DFT results

Q: What does r²SCAN give for Na5GeP3 [P21/c] (remark: without LO-TO splitting)?
A: The highest zone-center phonon frequency is 343 cm-1.

Q: What does r²SCAN+rVV10 give for Tl2S5 [P212121] (remark: without LO-TO splitting)?
A: The highest zone-center phonon frequency is 491 cm-1.

Task: estimate the r²SCAN+rVV10 result for trigonal AlSiSe3 [P-31m, no. 162] (remark: without LO-TO splitting).
Answer: highest zone-center phonon frequency 575 cm-1

Q: What does r²SCAN give for monoclinic K3NdV2O8 [P2_1/m, no. 11] (remark: has imaginary modes; without LO-TO splitting)?
A: The highest zone-center phonon frequency is 921 cm-1.

Task: estimate the r²SCAN+U result for cubic Ba2CoTeO6 [Fm-3m, no. 225] (remark: without LO-TO splitting).
Answer: highest zone-center phonon frequency 698 cm-1

Task: estimate the r²SCAN result for cubic InRh5S8 [F-43m, no. 216] (remark: without LO-TO splitting).
Answer: highest zone-center phonon frequency 403 cm-1

Q: What does r²SCAN+rVV10 give for orthorhombic Ba2GeSe4 [Ama2, no. 40] (remark: without LO-TO splitting)?
A: The highest zone-center phonon frequency is 279 cm-1.

Task: estimate the r²SCAN result for Ba2ZnO3 [C2/c] (remark: without LO-TO splitting).
Answer: highest zone-center phonon frequency 607 cm-1

Task: estimate the r²SCAN result for monoclinic Pt3Si [C2/m, no. 12] (remark: without LO-TO splitting).
Answer: highest zone-center phonon frequency 380 cm-1

Q: What does r²SCAN give for CsCl-type MgPd [Pm-3m] (remark: without LO-TO splitting)?
A: The highest zone-center phonon frequency is 243 cm-1.

Task: estimate the r²SCAN result for monoclinic strontium metaniobate (remark: without LO-TO splitting).
Answer: highest zone-center phonon frequency 889 cm-1

Task: estimate the r²SCAN+rVV10 result for cubic K8TiAs4 [Fd-3m, no. 227] (remark: without LO-TO splitting).
Answer: highest zone-center phonon frequency 269 cm-1

Q: What does r²SCAN give for orthorhombic dierbium trisulfide (Er2S3) [Pnma, no. 62] (remark: without LO-TO splitting)?
A: The highest zone-center phonon frequency is 350 cm-1.

Task: estimate the r²SCAN result for monoclinic Ca2LaRuO6 [Pc, no. 7] (remark: without LO-TO splitting).
Answer: highest zone-center phonon frequency 700 cm-1

Task: estimate the r²SCAN+U+rVV10 result for orthorhombic CsFeBr4 [Pnma, no. 62] (remark: has imaginary modes; without LO-TO splitting).
Answer: highest zone-center phonon frequency 314 cm-1

Task: estimate the r²SCAN result for MgGaO(BO3) [Pnma] (remark: without LO-TO splitting).
Answer: highest zone-center phonon frequency 1462 cm-1

Task: estimate the r²SCAN result for SrNi2As2 [I4/mmm] (remark: without LO-TO splitting).
Answer: highest zone-center phonon frequency 240 cm-1

Task: estimate the r²SCAN+U result for Y2FeO5 [Pnma] (remark: without LO-TO splitting).
Answer: highest zone-center phonon frequency 727 cm-1

Task: estimate the r²SCAN result for SrIrP [P213] (remark: without LO-TO splitting).
Answer: highest zone-center phonon frequency 413 cm-1

Task: estimate the r²SCAN+rVV10 result for monoclinic phthalimide potassium salt (C8H4KNO2) [P2_1/c, no. 14] (remark: without LO-TO splitting).
Answer: highest zone-center phonon frequency 3180 cm-1

Task: estimate the r²SCAN result for cubic CaGeF6 [Fm-3m, no. 225] (remark: has imaginary modes; without LO-TO splitting).
Answer: highest zone-center phonon frequency 674 cm-1

Task: estimate the r²SCAN result for Ba2CrN3 [P-1] (remark: without LO-TO splitting).
Answer: highest zone-center phonon frequency 855 cm-1

Task: estimate the r²SCAN+U result for rhombohedral NiIn2GeO6 [R3, no. 146] (remark: without LO-TO splitting).
Answer: highest zone-center phonon frequency 663 cm-1

Q: What does r²SCAN+U give for β-manganese(IV) oxide (remark: without LO-TO splitting)?
A: The highest zone-center phonon frequency is 800 cm-1.
In the lab, MnO2 (lambda, delithiated spinel, Fd-3m) shows a highest zone-centre phonon of 640 cm⁻¹ (powder, ex situ Raman mapping).